MACE-MPA-0+D3(BJ) (machine-learned potential) gives SnSi2S6 in #5 a bulk modulus B of 33 GPa.

DFT-LDA gives In3GaSe4 in Pm (remark: doubtful: the gap is so narrow that the bands may be inverted) an electron effective mass m* of 0.06 mₑ.

GGA-PBE gives lanthanum lutetium oxide in #140 an electron effective mass m* of 1.01 mₑ.

HSE06@PBE gives ZnAl2ZrN4 in #6 (under an applied pressure of 9 GPa) a calculated smallest valence-to-conduction band gap at the same k-point of 4.038 eV.

r²SCAN predicts that ordered Hf0.75Ti0.25N in #65 has an a-axis lattice constant of 6.292 Å, a cell length b of 8.916 Å, a c of 3.159 Å, a density ρ of 11.98 g/cm3, a mean NN distance of 2.225 Å and a minimum distance from Hf to its nearest neighbors of 2.229 Å.

PET-OMAD-S (machine-learned potential) predicts that ordered HgS0.5Se0.5 in #166 has a shear modulus (VRH average) of 23.44 GPa, a Hill-averaged Young's modulus of 63.91 GPa, an elastic constant C11 of 106.0 GPa, an elastic constant C12 of 62.94 GPa, an elastic constant C13 of 64.38 GPa and an elastic constant C33 of 106.3 GPa.

GGA-PBEsol gives ordered Mg0.25Cd0.5Zn0.25O in #6 (+2.4% biaxial strain parallel to (001)) a total energy per atom referenced to zero strain of 4.714 meV atom⁻¹ and an average in-plane stress (tensile positive) of 2.527 GPa.

EAM (force field) gives CsCl-type MgPd in Pm-3m (remark: without LO-TO splitting) a highest optical phonon frequency at Γ of 279 cm⁻¹.

PET-OMat-S (machine-learned potential) predicts that ordered K0.5Rb0.5H in #123 (remark: without LO-TO splitting) has a highest optical phonon frequency at Γ of 742 cm⁻¹.

PBE+D3 predicts that In5Bi3 in #140 has a DOS within ~0.4 eV of E_F of 0.524 states/eV per atom.

PET-OMat-S (machine-learned potential) predicts that 4H-SiC in P63mc (+1% biaxial strain in the (0001) plane) has a total energy per atom referenced to zero strain of 3.704 meV atom⁻¹ and an average in-plane stress (tensile positive) of 5.533 GPa.

Tersoff (force field) predicts that C5Si in #156 (-1.5% biaxial strain parallel to (0001)) has a total energy per atom referenced to zero strain of 47.83 meV atom⁻¹ and an average in-plane stress (tensile positive) of -48.03 GPa.

HSEsol gives an isolated sheet of BiSbSe3 (isotropic in-plane strain of +1%) a CBM depth below vacuum of 5.24 eV.

GGA-PBE gives ordered AlAs0.5Sb0.5 in #160 (+2.4% biaxial strain parallel to (10-10)) a total energy per atom referenced to zero strain of 10.91 meV atom⁻¹ and an average in-plane stress (tensile positive) of 2.640 GPa.

PBE+D4 gives anti-K2NiF4-type Ca4Sb2O a frequency of the lowest Γ-point optical mode (negative values denote imaginary frequencies) of 79.88 cm⁻¹.

rVV10 gives Pb2Mn2Te5 in #164 a V/N of 30.0 Å³ per atom.

PET-OMAD-S (machine-learned potential) gives 211 MAX phase Nb2AlC (+1.6% biaxial strain parallel to (11-20)) a total energy per atom referenced to zero strain of 7.480 meV atom⁻¹ and an average in-plane stress (tensile positive) of 5.149 GPa.

r²SCAN+D3(BJ) gives ordered Hf0.5Zr0.5SeTe in #10 (uniaxially strained by +2.4% along [001], zero transverse strain) a calculated band-gap energy of 0.00 eV.

PET-OMAD-S+D3(BJ) (machine-learned potential) gives SnPtS4 in P-3m1 (remark: doubtful: it relaxed to a cell whose proportions differ from the given one's by over 8%) a frequency of the lowest Γ-point optical mode (negative values denote imaginary frequencies) of 48.05 cm⁻¹.

GGA-PBE predicts that In2Ga3AlSb6 in #8 ([010], [100] shear strain component = +1.2%) has a mean NN distance of 2.718 Å, a minimum distance from In to its nearest neighbors of 2.813 Å and a d_max from In to its first coordination shell of 2.845 Å.

DFT-LDA gives ordered Ga0.5Al0.5Sb in #115 a calculated band-gap energy of 0.41 eV.

GGA-PBEsol gives Ga4Al3PAs6 in #160 (under an applied pressure of 1.5 GPa) a dilatation ΔV/V of -1.957 %.

In experiments on LaS (Fm-3m) at ambient pressure, a = 5.788 Å (diffraction) and the density is 5.61 g/cm³ (x-ray). GGA-PBE predicts that rock-salt LaS in Fm-3m (at 3 GPa) has an a-axis lattice constant of 5.815 Å, a density ρ of 5.775 g/cm3, a mean NN distance of 2.908 Å, a minimum distance from S to its nearest neighbors of 2.908 Å, a d_max from S to its first coordination shell of 2.908 Å and a dilatation ΔV/V of -3.368 %.

GGA-PBE gives Fe2PCl in P-4m2 a density ρ of 4.888 g/cm3, a mean NN distance of 2.267 Å, an a-axis lattice constant of 2.912 Å, a c of 7.135 Å and a ⟨d⟩ from the Fe site to its 4 NNs of 2.303 Å.